Computed values

## AuPd4 (Immm, no. 71)
PET-OMat-S (machine-learned potential) results
lowest optical phonon frequency at Γ (imaginary shown as negative): 61.29 cm⁻¹

## Au4CuIn5 (P3m1, no. 156)
PET-OMat-S (machine-learned potential) results
lowest optical phonon frequency at Γ (imaginary shown as negative): 16.92 cm⁻¹

## Rh5Sn3 (Cmmm, no. 65)
PET-MAD-S 1.6 (machine-learned potential) results
lowest optical phonon frequency at Γ (imaginary shown as negative): 43.90 cm⁻¹

## BaGe4O9 (P321), +1.6% biaxial strain in the (11-20) plane
DFT-r2SCAN results
lowest optical phonon frequency at Γ (imaginary shown as negative): 48.87 cm⁻¹
⟨ε∞⟩: 3.235
long-wavelength index of refraction (isotropic average): 1.799
experiment: unstrained BaGe4O9 (P321): refractive index 1.783 (at 589 nm, along c, polarizing microscope)

## Pt2FeSi (Fmmm, no. 69)
PET-OMat-S (machine-learned potential) results
lowest optical phonon frequency at Γ (imaginary shown as negative): 34.30 cm⁻¹

## Hf4VC2N3 (I4mm, no. 107)
DFT-PBEsol results
lowest optical phonon frequency at Γ (imaginary shown as negative): 83.87 cm⁻¹

## HfNiPb (Pnma, no. 62)
PET-OMat-S (machine-learned potential) results
lowest optical phonon frequency at Γ (imaginary shown as negative): 24.89 cm⁻¹

## MnFe6Ge6 (Immm)
MACE-MPA-0 (machine-learned potential) results
lowest optical phonon frequency at Γ (imaginary shown as negative): 18.59 cm⁻¹

## CsInTe2 (Ama2, no. 40)
PET-OMAD-S (machine-learned potential) results
lowest optical phonon frequency at Γ (imaginary shown as negative): 18.07 cm⁻¹

## CdSnGePAs (P1, no. 1)
PET-MAD-S 1.6 (machine-learned potential) results
lowest optical phonon frequency at Γ (imaginary shown as negative): 44.60 cm⁻¹

## Nb2RuCu3 (P63/mmc, no. 194)
DFT-r2SCAN results
lowest optical phonon frequency at Γ (imaginary shown as negative): 79.08 cm⁻¹

## HfTi2S2Se4 (P3m1, no. 156)
rev-vdW-DF2 results
lowest optical phonon frequency at Γ (imaginary shown as negative): 23.30 cm⁻¹

## ScZr4In (Cmmm)
DFT-PBEsol results
lowest optical phonon frequency at Γ (imaginary shown as negative): 99.03 cm⁻¹

## CoPt3 (I4/mmm)
DFT-r2SCAN results
lowest optical phonon frequency at Γ (imaginary shown as negative): 100.3 cm⁻¹

## TaW6Nb (P4/mmm, no. 123)
DFT-PBEsol results
lowest optical phonon frequency at Γ (imaginary shown as negative): 130.4 cm⁻¹

## Fe4ZnGa3 (R-3m)
PET-OMat-S (machine-learned potential) results
lowest optical phonon frequency at Γ (imaginary shown as negative): 97.56 cm⁻¹

## CaPbSn2O6 (P4/mmm, no. 123)
SevenNet-l3i5 (machine-learned potential) results
lowest optical phonon frequency at Γ (imaginary shown as negative): -135.4 cm⁻¹

## ScMgAg2Au3 (C2, no. 5)
DFT-PBEsol results
lowest optical phonon frequency at Γ (imaginary shown as negative): 48.99 cm⁻¹

## LaMnSiN (P4/nmm, no. 129)
DFT-r2SCAN results
remark: doubtful
lowest optical phonon frequency at Γ (imaginary shown as negative): 104.8 cm⁻¹

## Y3Ni2AuAl3 (P-62m)
SevenNet-0 (machine-learned potential) results
lowest optical phonon frequency at Γ (imaginary shown as negative): 65.27 cm⁻¹

## In2Ga2P3Sb (Cm, no. 8)
SevenNet-0 (machine-learned potential) results
lowest optical phonon frequency at Γ (imaginary shown as negative): 36.10 cm⁻¹

## RbScTe2 (R-3m, no. 166)
AM05 results
lowest optical phonon frequency at Γ (imaginary shown as negative): 64.10 cm⁻¹

## CuRu4Ni3 (P2/m, no. 10)
MACE-MPA-0 (machine-learned potential) results
lowest optical phonon frequency at Γ (imaginary shown as negative): 80.67 cm⁻¹

## SrVNiAs2 (I-4m2, no. 119)
DFT-r2SCAN results
lowest optical phonon frequency at Γ (imaginary shown as negative): 91.62 cm⁻¹

## Hf3Rh (Cmcm, no. 63)
PET-OMat-S (machine-learned potential) results
lowest optical phonon frequency at Γ (imaginary shown as negative): 46.53 cm⁻¹

## CsGeF3 (R3c, no. 161)
DFT-PBEsol results
lowest optical phonon frequency at Γ (imaginary shown as negative): 47.63 cm⁻¹
⟨ε∞⟩: 2.600
long-wavelength index of refraction (isotropic average): 1.613
ne − no: 0.007

## Hf2RePt (P4/mmm)
DFT-HSE06 results
lowest optical phonon frequency at Γ (imaginary shown as negative): 99.00 cm⁻¹

## WTiSn2S8 (C2/m, no. 12)
PET-OMAD-S (machine-learned potential) results
lowest optical phonon frequency at Γ (imaginary shown as negative): 16.95 cm⁻¹

## AlAgF6 (R-3, no. 148)
SevenNet-0 (machine-learned potential) results
lowest optical phonon frequency at Γ (imaginary shown as negative): 103.1 cm⁻¹

## Ti3Mo5 (Cmmm)
EAM (force field) results
lowest optical phonon frequency at Γ (imaginary shown as negative): 144.8 cm⁻¹

## MgZrPdAg (F-43m)
DFT-PBEsol results
lowest optical phonon frequency at Γ (imaginary shown as negative): 82.28 cm⁻¹

## NaAg2AlCl6 (Fm-3m, no. 225)
PET-MAD-S 1.6 (machine-learned potential) results
lowest optical phonon frequency at Γ (imaginary shown as negative): -133.7 cm⁻¹